{"formula": "Ba2 Ca1 O6 U1", "sg": "P21/c, No. 14", "xc": "DFT-PBE", "V/N [Å³ per atom]": 16.7}
{"formula": "Rb2CdI4", "sg": "Fd-3m", "xc": "r²SCAN+rVV10", "V/N [Å³ per atom]": 48.3}
{"formula": "BiPtTeCl", "sg": "Pca21", "xc": "r²SCAN+rVV10", "V/N [Å³ per atom]": 26.3}
{"formula": "C3 Ge2 Ta5", "sg": "R-3m, No. 166", "xc": "DFT-PBE", "V/N [Å³ per atom]": 13.7}
{"formula": "AlVO4", "sg": "P-1", "xc": "DFT-PBEsol", "V/N [Å³ per atom]": 11.8}
{"formula": "Fe1 K1 O4 Ti1", "sg": "Pc, No. 7", "xc": "r²SCAN+U", "V/N [Å³ per atom]": 18.3}
{"formula": "V4O5", "sg": "I4/m", "xc": "DFT-r2SCAN", "V/N [Å³ per atom]": 9.9}
{"formula": "Co3 Li8 O12 Ru1", "sg": "P3m1, No. 156", "xc": "r²SCAN+U", "V/N [Å³ per atom]": 8.2}
{"formula": "Co6 La1 Ni4 Y1", "sg": "P6/mmm, No. 191", "xc": "DFT-r2SCAN", "V/N [Å³ per atom]": 14.0}
{"formula": "C1 Gd1 Mo2 Si1", "sg": "Cmcm, No. 63", "xc": "DFT-r2SCAN", "V/N [Å³ per atom]": 16.3}
{"formula": "CrN (chromium(III) nitride)", "sg": "P63mc, No. 186", "case": "ISPIN = 1", "experimental value": "CrN (Fm-3m): volume = 8.92 Å³/atom (diffraction)", "xc": "DFT-PBE", "V/N [Å³ per atom]": 8.2}
{"formula": "Mn5FeAl2", "sg": "P-4m2", "xc": "r²SCAN+rVV10", "V/N [Å³ per atom]": 13.3}
{"formula": "Cs2Au2SnS4", "sg": "Fddd", "experimental value": "volume = 29.98 Å³/atom (diffraction)", "xc": "HSEsol", "V/N [Å³ per atom]": 30.1}
{"formula": "scheelite-type potassium tetraoxorhenate(VII)", "experimental value": "volume = 16.92 Å³/atom (diffraction)", "xc": "DFT-PBE", "V/N [Å³ per atom]": 18.4}
{"formula": "AlF3 (aluminium trifluoride)", "sg": "Pm-3m, No. 221", "experimental value": "AlF3 (R-3c): volume = 10.90 Å³/atom (diffraction)", "xc": "DFT-PBE", "V/N [Å³ per atom]": 12.1}
{"formula": "anticotunnite dilithium oxide", "experimental value": "Li2O (Fm-3m): volume = 8.22 Å³/atom (diffraction)", "xc": "DFT-PBE", "V/N [Å³ per atom]": 7.9}